Ag2ZnGeSe3Te [Cm] by PET-OMat-S (machine-learned potential) -> E_form -0.27 eV per atom
tetragonal PbTiO3, +2.25% shear strain between [110] and [001] by TASK -> calculated lowest direct bandgap 4.019 eV
Mn3FePt2Ni6 [Pmm2] by r2SCAN meta-GGA -> D(E) averaged from about 0.4 eV below to about 0.4 eV above EF 0.534 states/eV per atom, DOS spin polarization near EF -30.16 %, largest local magnetic moment (spin contribution) 3.854 Bohr magnetons
Ga2SiO5 [Pnma], at 3 GPa by DFT (PBEsol) -> mh* (harmonic average over directions) 3.040 m₀
Ta3Ru3AgAl [Pmm2] by r2SCAN meta-GGA -> cell volume per atom 15.7 Å³/atom
RaMnSO6 [P312], at 6 GPa by HSE06 hybrid DFT -> cell volume per atom 12.5 Å³/atom
NiLi8 [I4/mmm] by PET-OMat-S (machine-learned potential) (remark: without LO-TO splitting) -> highest phonon wavenumber at q = 0 (without LO–TO splitting) 401 cm^-1
Pd2Pt6Ga [Imm2] by PET-MAD-S 1.6 (machine-learned potential) -> cell volume per atom 15.1 Å³/atom
NbPtCu4 [F-43m], +1.2% biaxial strain in the (001) plane by SG4 -> D(E) averaged from about 0.2 eV below to about 0.2 eV above EF 0.597 states/eV per atom, strain energy 3.597 meV atom⁻¹, mean in-plane stress σ∥ (positive = tensile) 4.012 GPa
Nb5Sn [Cmmm] by r2SCAN+SOC -> D(E) averaged from about 0.2 eV below to about 0.2 eV above EF 0.800 states/eV per atom
CaFeSn2 [Cmcm] by r2SCAN meta-GGA -> calculated Eg 0.00 eV
R-Nb2O5, -1.5% biaxial strain in the (100) plane by r2SCAN meta-GGA -> cell volume per atom 13.8 Å³/atom; vs experiment: unstrained Nb2O5 (C2/m): volume 14.64 Å³/atom (diffraction)
Ba2Fe3O5 [Immm] by DFT (PBEsol) -> total magnetic moment per atom 1.07 μ_B/atom
WPd2NiGe2 [P-4m2], at 6 GPa by WC -> D(E) averaged from about 0.2 eV below to about 0.2 eV above EF 1.000 states/eV per atom
Rb2KNaCu2P2 [Pm] by TPSS (remark: doubtful: it includes the strain energy of another functional's geometry) -> E_form -0.26 eV per atom
C22H18O2 [P-1] by rVV10 (remark: without LO-TO splitting) -> highest phonon wavenumber at q = 0 (without LO–TO splitting) 3139 cm^-1